Formula	Space group	Case	Method	Remark	Calculated least direct gap [eV]	measured
Sr2Si5N8	Pmn21	on the r2SCAN structure	QSGW with the vertex	-	5.86	optical gap 4.4 eV (approximate, reflection spectrum)
Cs2Cd3Te4	Ibam	r2SCAN+rVV10 optimized structure	HSE06 with spin-orbit coupling	-	2.24	band gap 2.45 eV (single crystal, direct, undoped)
beta-disodium disulfide	P6_3/mmc	-	optB86b-vdW	-	1.21	-
A-type praseodymium sesquioxide	-	-	B3LYP	4f levels left out	5.94	-
spinel zinc cobaltite	-	based on the r²SCAN + U crystal structure	PBEsol-1/2	-	1.04	ZnCo2O4 (Fd-3m): optical gap 2.26 eV (film, optical transmission)
CaFeSi2O6	C2/c	-	optB88-vdW	-	0.26	-
K2Ce(PO4)2	I4_1/amd	-	HSE06+D3	-	3.42	K2Ce(PO4)2 (P21/c): band gap 2.46 eV (optical absorption)
cesium bismuth bromide (Cs3Bi2Br9)	P-3m1	r2SCAN+rVV10 optimized structure	LC-ωPBE	-	7.43	optical gap 2.66 eV (powder, diffuse reflectance)
CsInTe2	C2/c	r2SCAN+rVV10 optimized structure	PBEsol-1/2	-	2.33	-
HgF	I4/mmm	-	r2SCANh	-	3.65	-
Ba3GeS5	Pnma	-	BLYP	-	2.01	band gap 3.0 eV (orthorhombic, single crystal)
Eu2ZnGe2OS6	P-42_1m	-	B3LYP	-	2.02	band gap 2.35 eV (powder, diffuse reflectance)
SnP2S6	R3	-	SCAN	-	1.74	-
K2Hg(CN)4	Fd-3m	-	BLYP	-	5.96	-
CsGeB3O7	Pna2_1	at the r2SCAN geometry	HSE06 with spin-orbit coupling	-	6.72	band gap 5.76 eV
CaZn2P2	P-3m1	at the r2SCAN geometry	HSE06 with spin-orbit coupling	-	1.92	-
Ba3P3O10Cl	Pca2_1	-	r2SCAN+D3	-	6.09	-
beta-silver(I) molybdate	-	-	PBE0	-	4.39	optical gap 3.38 eV (the highest of five samples, the lowest being 3.30 eV, at an unstated temperature, by diffuse reflectance, on a powder)
livingstonite (HgSb4S8)	-	-	vdW-DF3-opt2	-	1.22	-
2H-WSe2	P63/mmc	-	optB88-vdW	-	1.44	smallest direct gap 1.62 eV (300 K, piezoreflectance)
germanium (Ge)	-	-	r2SCANh	-	0.88	-
mercury(I) chloride (HgCl)	I4/mmm	-	PBE0	-	5.00	-
Fe2Ge3	P-4c2	-	HSE06+D3	-	0.34	-
zinc-blende cadmium sulphide	-	-	MS2	-	1.43	band gap 2.5 eV